{"compound": "InSc2N", "space_group": "P63/mmc, No. 194", "method": "GGA-PBEsol", "elastic modulus C33 [GPa]": 216.0, "elastic modulus C44 [GPa]": 65.12, "Poisson's ratio νH in the Hill approximation": 0.222, "polycrystalline P-wave velocity [km/s]": 6.186, "polycrystalline transverse sound velocity [km/s]": 3.699, "Debye temperature from elastic wave velocities [K]": 476.5}
{"compound": "Cu5AgPt2", "space_group": "I4/mmm, No. 139", "method": "r2SCAN meta-GGA", "E_form [eV per atom]": -0.08}
{"compound": "PbO2", "space_group": "Fm-3m, No. 225", "method": "HSE06 hybrid DFT", "computed VBM–CBM gap [eV]": 0.00, "lab value": "PbO2 (β, P42/mnm): optical gap = 1.7 eV"}
{"compound": "GeSiC", "space_group": "P-3m1, No. 164", "method": "PET-OMat-S (machine-learned potential)", "minimum optical phonon frequency ω_min at the Γ point (imaginary modes negative) [cm^-1]": 109.4}
{"compound": "GaCuRhIr", "space_group": "F-43m, No. 216", "method": "r2SCAN meta-GGA", "ρ [g cm⁻³]": 13.48, "average nearest-neighbor distance [angstrom]": 2.578, "lattice parameter along the a axis [angstrom]": 5.955, "mean distance d_avg of the 8 nearest atoms from the Cu site [angstrom]": 2.578}
{"compound": "TiMo5IrAg", "space_group": "Pmm2", "method": "HSE03", "N(E) within ~0.2 eV of EF [states/eV per atom]": 0.864}
{"compound": "Sr2MgWO6", "space_group": "P-1", "method": "r2SCAN meta-GGA", "computed VBM–CBM gap [eV]": 3.45, "lab value": "Sr2MgWO6 (I4/m): band gap = 3.6 eV (powder, diffuse reflectance)"}
{"compound": "AlFe2Mo", "space_group": "Fm-3m, No. 225", "method": "GGA-PBEsol", "remark": "not the ground state; without LO-TO splitting", "ω_max(Γ) [cm^-1]": 356}
{"compound": "K2CdBr4", "space_group": "C2/m", "method": "DFT-LDA", "remark": "doubtful: it relaxed to a cell whose proportions differ from the given one's by over 8%", "CBM effective mass [m₀]": 0.29}
{"compound": "Ir2YB2", "space_group": "Fddd, No. 70", "method": "GGA-PBEsol", "N(E) within ~0.2 eV of EF [states/eV per atom]": 0.469}
{"compound": "Pt3SnGe2", "space_group": "P6/mmm, No. 191", "system": "on the lattice of SnCo3Ge2", "method": "r2SCAN meta-GGA", "remark": "without LO-TO splitting", "ω_max(Γ) [cm^-1]": 370}
{"compound": "Ga6Sr", "space_group": "P4/mmm, No. 123", "method": "optPBE-vdW", "volume per atom [Å³/atom]": 22.1}
{"compound": "YPd2Al3", "space_group": "P6/mmm", "system": "-1.5% biaxial strain in the (10-10) plane", "method": "HSE06 hybrid DFT", "volume per atom [Å³/atom]": 17.2}
{"compound": "Pd2YGe2", "space_group": "I4/mmm, No. 139", "method": "r2SCAN meta-GGA", "N(E) within ~0.2 eV of EF [states/eV per atom]": 0.477}
{"compound": "In2ZnLaAl", "space_group": "I-4m2, No. 119", "method": "HSE06 hybrid DFT", "remark": "doubtful: it includes the strain energy of another functional's geometry", "E_form [eV per atom]": -0.38}
{"compound": "ZnMg2SeTe2", "space_group": "I-4m2, No. 119", "method": "PET-MAD-S 1.6 (machine-learned potential)", "remark": "without LO-TO splitting", "ω_max(Γ) [cm^-1]": 307}
{"compound": "MnBeZn2O4", "space_group": "I-42m", "system": "-1.6% uniaxial strain along [110]", "method": "HSE06 hybrid DFT", "remark": "without LO-TO splitting", "ω_max(Γ) [cm^-1]": 667}
{"compound": "ordered Cd0.4Hg0.4Zn0.2S0.2Te0.8", "space_group": "Cm, No. 8", "method": "GGA-PBEsol", "E_form [eV per atom]": -0.31}
{"compound": "AlNb2C", "space_group": "R-3m, No. 166", "system": "-1.5% biaxial strain in the (0001) plane", "method": "r2SCAN meta-GGA", "N(E) within ~0.2 eV of EF [states/eV per atom]": 0.601, "average Fermi velocity [10⁵ m/s]": 4.029, "E_strain [meV per atom]": 6.692, "average in-plane normal stress (+ tensile, − compressive) [GPa]": -4.869}
{"compound": "Au2GaScO6", "space_group": "P2/m, No. 10", "method": "SCAN+rVV10", "remark": "doubtful", "CBM effective mass [m₀]": 4.21}
{"compound": "SnCu2Au2Sb", "space_group": "I4mm, No. 107", "method": "r2SCAN meta-GGA", "lattice parameter along the a axis [angstrom]": 4.211, "c-axis lattice parameter [angstrom]": 12.48, "ρ [g cm⁻³]": 11.42, "average nearest-neighbor distance [angstrom]": 2.688}
{"compound": "CsCl-type RuV", "system": "+3% biaxial strain in the (110) plane", "method": "MS1", "N(E) within ~0.2 eV of EF [states/eV per atom]": 1.579, "average Fermi velocity [10⁵ m/s]": 3.095, "E_strain [meV per atom]": 23.13, "average in-plane normal stress (+ tensile, − compressive) [GPa]": 9.571}
{"compound": "ZnSrBaO2Br2", "space_group": "Cm, No. 8", "method": "HSE06+BSE", "BSE refractive index at 589 nm": 2.067}
{"compound": "LaY4Cd", "space_group": "P4/mmm", "method": "HSE06 hybrid DFT", "computed VBM–CBM gap [eV]": 0.00}